crystal  space group  case  method  remark  result  experiment
PtAg  P-6m2  -  PET-OMAD-S (machine-learned potential)  -  formation energy 0.0 eV/atom  -
Ga2GdIr2  I4/mmm  uniaxial [001] strain of +1%  r2SCAN  -  computed band gap 0.0 eV  -
half-Heusler GeIrNb  -  -  r2SCANh  -  computed band gap 1.4 eV  -
trigonal silver dicyanamide  -  -  r2SCAN  -  lattice constant c 23.85 Å; density 3.365 g/cm³; mean distance to the nearest neighbour 1.334 Å; shortest distance from N to its first shell of neighbours 1.167 Å; longest distance from N to its first shell of neighbours 1.283 Å  a = 3.599, c = 22.859 Å (single crystal, 293 K, single-crystal X-ray diffraction)
Al3PtTaTi  Amm2  -  HSEsol  -  density of states within about 0.2 eV of the Fermi level 0.292 states/eV per atom  -
gamma′-Co3Ti  -  under biaxial strain of -1.2% in the (110) plane  MEAM (force field)  without LO-TO splitting  highest zone-center phonon frequency 294 cm-1  -
ordered TiNbSe0.25S0.75  I4mm  -  vdW-DF-cx  -  density of states within about 0.4 eV of the Fermi level 0.651 states/eV per atom  -
CaMoS4  I41/a  -  LDA  without LO-TO splitting  highest zone-center phonon frequency 487 cm-1  -
Ca2GaIO6  R3  -  HSE06  -  computed band gap 4.5 eV  -
Ag2In  Cmcm  under biaxial strain of +1.5% in the (001) plane  PBEsol  -  volume 19 Å³/atom  -
PdPtSi2Zr2  Pmn21  -  r2SCAN  -  lattice constant a 3.908 Å; lattice constant b 6.632 Å; lattice constant c 7.586 Å; density 9.123 g/cm³; mean distance to the nearest neighbour 2.578 Å  -
Hg2Zn3S4Se  Imm2  -  PBEsol  -  mean electron effective mass 0.07 m_e  -
diphosphorus trisulfide (P2S3)  R-3m  -  r2SCAN+D3(BJ)  -  computed band gap 0.3 eV  -
BrHTeZr  R3m  -  rVV10  -  hole mass (harmonic mean over directions) 0.780 m_e; shear modulus (Hill average) 21.84 GPa; Young's modulus (Hill average) 55.11 GPa; elastic constant C11 122.3 GPa; elastic constant C12 32.56 GPa  -
HfMgNi4  F-43m  -  PBEsol  -  Drude plasma energy (mean over directions) 3.252 eV; resistivity times mean free path, ρλ (mean over directions) 13.00 10⁻¹⁶ Ω m²; Poisson's ratio (Hill average) 0.298; longitudinal speed of sound in a polycrystal 5.477 km/s; transverse speed of sound in a polycrystal 2.940 km/s; elastic Debye temperature 417.5 K  -
AlHf4Pb  I422  -  r2SCAN+rVV10  doubtful  energy of mixing from Hf2Pb and Hf2Al in the I4/mcm structure -25.49 meV/atom  -